dioptase (CuSiO3·H2O) was studied in r²SCAN shifted to the HSE06 gap, where its refractive index perpendicular to the c axis at 589 nm equals 1.64 and its refractive index along the c axis at 589 nm equals 1.70.
monoclinic Co(H2PO4)2·2H2O [P21/c] was studied in r²SCAN+U+rVV10 shifted to the HSE06 gap, where its index of refraction for 589 nm light polarized perpendicular to the bc-plane equals 1.56, its refractive index at 589 nm for light polarized along b equals 1.60 and its refractive index along the c axis at 589 nm equals 1.61.
Within r²SCAN shifted to the HSE06 gap, orthorhombic lithium sulfate (Li2SO4) [Cmcm] is found to have a refractive index n along [100] at λ = 589 nm of 1.61, a refractive index at 589 nm for light polarized along b of 1.62 and a refractive index along the c axis at 589 nm of 1.61. As measured, Li2SO4 (P21/c) has a refractive index of 1.465 (at 589 nm, sodium D line). As measured, Li2SO4 (monoclinic) has a refractive index of 1.465 (at 589 nm, anisotropic crystal).
orthorhombic HgH2SCl2 [Cmc21] was studied in r²SCAN+rVV10 shifted to the HSE06 gap, where its refractive index n along [100] at λ = 589 nm equals 2.03, its refractive index at 589 nm for light polarized along b equals 2.01 and its refractive index along the c axis at 589 nm equals 2.16.
Within r²SCAN+rVV10 shifted to the HSE06 gap, hexagonal molybdenum diselenide (MoSe2) [P-6m2] is found to have a refractive index perpendicular to the c axis at 589 nm of 4.52 and a refractive index along the c axis at 589 nm of 3.06. As measured, MoSe2 (2H, P63/mmc) has a refractive index of 4.93 (at 590 nm, Kramers-Kronig reflectivity). As measured, MoSe2 (layered, uniaxial, P63/mmc) has a refractive index of 4.21 (at 1550 nm, in the basal plane, spectroscopic ellipsometry).
Within r²SCAN shifted to the HSE06 gap, trigonal Ta2YCs3O8 [P-3m1] is found to have a refractive index perpendicular to the c axis at 589 nm of 1.80 and a refractive index along the c axis at 589 nm of 1.82.
Within r²SCAN+rVV10 shifted to the HSE06 gap, rhombohedral IrSF [R3m] is found to have a refractive index perpendicular to the c axis at 589 nm of 3.30 and a refractive index along the c axis at 589 nm of 2.33.
Within r²SCAN+rVV10 shifted to the HSE06 gap, monoclinic Sc2ErK3Te6 [C2/m] is found to have a refractive index at 589 nm normal to the ab plane of 2.63, a refractive index at 589 nm for light polarized along b of 3.09 and a refractive index n along [100] at λ = 589 nm of 3.10.
Within r²SCAN+rVV10 shifted to the HSE06 gap, PdBrF [R-3m] is found to have a refractive index perpendicular to the c axis at 589 nm of 2.50 and a refractive index along the c axis at 589 nm of 2.30.
monoclinic DyNd2Tl3Se6 [C2/m] was studied in r²SCAN+rVV10 shifted to the HSE06 gap, where its refractive index at 589 nm for light polarized along b equals 3.00, its refractive index n along [100] at λ = 589 nm equals 3.00 and its refractive index at 589 nm normal to the ab plane equals 3.07.
K3LiNp2Se6 [C2/m] was studied in r²SCAN+rVV10 shifted to the HSE06 gap, where its refractive index at 589 nm normal to the ab plane equals 2.29, its refractive index n at 25° from [010] (λ = 589 nm) equals 2.56 and its n(589 nm) at 25° from the a axis equals 2.59.
Within r²SCAN+rVV10 shifted to the HSE06 gap, BaPbSe2 [Pmm2] is found to have a refractive index n along [100] at λ = 589 nm of 3.74, a refractive index at 589 nm for light polarized along b of 4.15 and a refractive index along the c axis at 589 nm of 3.40.
Within r²SCAN shifted to the HSE06 gap, triclinic AgBi6O20P4 [P-1] is found to have a n(589 nm) at 18° from the a axis of 2.04, a refractive index n at 33° from [010] (λ = 589 nm) of 2.23 and a RI at 589 nm (21° from the c axis) of 2.45.
RbTlAgCl6 [C2] was studied in r²SCAN+rVV10 shifted to the HSE06 gap, where its RI at 589 nm (33° from the c axis) equals 1.87, its n(589 nm) at 39° from the a axis equals 2.13 and its RI (λ = 589 nm, close to the ac-plane normal) equals 2.19.
Within r²SCAN shifted to the HSE06 gap, monoclinic CsLi2O3H3 [P21/m] is found to have a refractive index at 589 nm for light polarized along b of 1.59, an index of refraction for 589 nm light polarized perpendicular to the bc-plane of 1.60 and a refractive index along the c axis at 589 nm of 1.61.
LiPbCeBr6 [P-31c] was studied in r²SCAN+U shifted to the HSE06 gap, where its refractive index perpendicular to the c axis at 589 nm equals 1.88 and its refractive index along the c axis at 589 nm equals 1.87.